| crystal | symmetry | case | theory | remark | result | measured |
|---|---|---|---|---|---|---|
| AlFe2CrB4 | Pmmm | aluminum-site germanium (Ge_Al), 1 in every 4 substituted | GGA-PBEsol | - | ΔE_sub 1.57 eV | - |
| iron disilicide (FeSi2) | Cmce | - | PBE0 | - | computed largest energy gap near the Fermi level 2.357 eV; computed energy of the lowest unoccupied state relative to the highest occupied state 2.357 eV | band gap 0.81 eV (beta (orthorhombic), single crystal, 4 K, optical transmission) |
| La2CaSbN | P4/mmm | - | r²SCAN+SOC | - | average DOS within approximately ±0.4 eV of the Fermi level 0.653 states/eV per atom | - |
| GaIn2PAs2 | Pm | neutral phosphorus on the arsenic site (P_As) (site 1 of 4), 24-atom supercell, elemental reference states | LDA | doubtful: it includes the strain energy of another functional's geometry | defect formation energy -0.01 eV | - |